DFT results

When La2Si2O7 (P-1) is measured, the volume is 13.17 Å³/atom (diffraction). Within r²SCAN, monoclinic lanthanum disilicate (La₂Si₂O₇) (P2₁) is found to have a volume of 11.5 Å³ per atom.